## D024 ZrPt3 in P63/mmc
r2SCAN+rVV10 results
volume per atom: 16.1 A^3/atom
experiment: ZrPt3 (Pm-3m): volume 15.88 Å³/atom (diffraction)

## NaVO3 in Cc
r2SCAN+rVV10 results
volume per atom: 10.7 A^3/atom
experiment: NaVO3 (Pnma): volume 13.85 Å³/atom (diffraction)

## Co2Pt3O8 in No. 212
r2SCAN+U results
volume per atom: 11.8 A^3/atom

## HNO3 in No. 8
r2SCAN+rVV10 results
volume per atom: 10.3 A^3/atom